DFT results

Crystal  Symmetry  Case  Method  Atomic volume [Å³/atom]  observed
manganese silicide Mn5Si3  P6_3/mcm, hexagonal  (0001) biaxial strain, ε = +1%  DFT-PBEsol  11  unstrained Mn5Si3 (P63/mcm): volume 12.44 Å³/atom (diffraction)